Simulation summary

As2Te in No. 164, at a pressure of 1 GPa | rev-vdW-DF2 | V/N 24.5 Å³ per atom
MgZrF6 (magnesium fluorozirconate) in No. 123 | PBE0 | V/N 16.8 Å³ per atom
GaGe2Ni9 in No. 139, ordered I4/mmm structure with 56% unlike-atom pairs | SevenNet-l3i5 (machine-learned potential) | V/N 11.4 Å³ per atom
Se6TlU2 in No. 71 | CHGNet 0.3.0 (machine-learned potential) | V/N 27.5 Å³ per atom [lab value: volume = 26.97 Å³/atom (100 K, diffraction)]
Y2Ga2Ge2N in I4/mmm | PET-MAD-S 1.6 (machine-learned potential) | V/N 18.4 Å³ per atom
CoNiP in No. 129, ε_biax = +3% in the (100) plane | OFR2 | V/N 10.9 Å³ per atom
NbMoCo6 in P-6m2 | PBEsol | V/N 11.3 Å³ per atom
MoP2 (molybdenum diphosphide) in No. 12 | SevenNet-l3i5 (machine-learned potential) | V/N 14.9 Å³ per atom
Ga2SeTe2 in No. 44, uniaxial strain ε = +0.75% along [100] | PET-OMAD-S+D3(BJ) (machine-learned potential) | V/N 27.0 Å³ per atom
TaNbVO6 in Cm, spins parallel | PBEsol | V/N 12.1 Å³ per atom
AgAu3La4 in No. 25 | SevenNet-0 (machine-learned potential) | V/N 28.4 Å³ per atom
Hf3Ge2 in P4/mbm | HSE06 | V/N 18.8 Å³ per atom
ordered PbS0.75Te0.25 in No. 12, uniaxial strain ε = -0.75% along [100] | r2SCAN | V/N 28.5 Å³ per atom
Cr5Ni3 in No. 65 | PBEsol | V/N 10.8 Å³ per atom
Nb5Cr in Cmmm, +2% biaxial strain in the (001) plane | r2SCAN | V/N 17.2 Å³ per atom
Ni2P2U in No. 139, uniaxial strain ε = +0.75% along [110] | PET-OMat-S (machine-learned potential) | V/N 13.9 Å³ per atom
elpasolite Cl6Cs2NaYb | r2SCAN+rVV10 | V/N 29.3 Å³ per atom
HfSiO4 (hafnium(IV) silicate) in No. 65 | PBEsol | V/N 10.1 Å³ per atom [lab value: HfSiO4 (I41/amd): volume = 10.73 Å³/atom (diffraction)]
AuCl6CuK2 in No. 139, ε_biax = +1% in the (001) plane | PBEsol | V/N 25.4 Å³ per atom
Ag4Au3Mg2 in No. 12, at a pressure of 10 GPa | PBEsol | V/N 15.7 Å³ per atom
PdSnSe4 in P21/c | LDA | V/N 22.6 Å³ per atom
In2Ir2La in No. 139 | r2SCAN | V/N 22.2 Å³ per atom
AuCd2Co2RhTa2 in No. 115, ε_biax = +1% in the (110) plane | PET-OMat-S (machine-learned potential) | V/N 16.1 Å³ per atom
Sn2ZnO2Cl2 in C2/m | r2SCAN+rVV10 | V/N 19.3 Å³ per atom
CuGaMg4 in No. 97, ε_biax = +0.8% in the (110) plane | PBEsol | V/N 19.0 Å³ per atom
Pb2MoO5 (lead oxymolybdate) in No. 107 | MACE-MPA-0+D3(BJ) (machine-learned potential) | V/N 19.0 Å³ per atom [lab value: Pb2MoO5 (C2/m): volume = 16.98 Å³/atom (diffraction)]
GeHfPt in No. 62, ε_biax = +1.5% in the (010) plane | r2SCAN | V/N 17.0 Å³ per atom
FeAlPb in I4mm | r2SCAN (remark: doubtful: two programs disagree under PBEsol) | V/N 19.0 Å³ per atom
C6H18Cr2N12 in R-3, at 1 GPa | rVV10 | V/N 9.7 Å³ per atom
AgY2 in No. 189, at a pressure of 2 GPa | PET-OMAD-S (machine-learned potential) | V/N 25.5 Å³ per atom
Ag4Fe11MnNi2Pd2 in No. 107 | PBEsol | V/N 12.8 Å³ per atom
AlCu5Hg2 in No. 139 | TM (remark: doubtful: the cell isn't fully relaxed) | V/N 13.9 Å³ per atom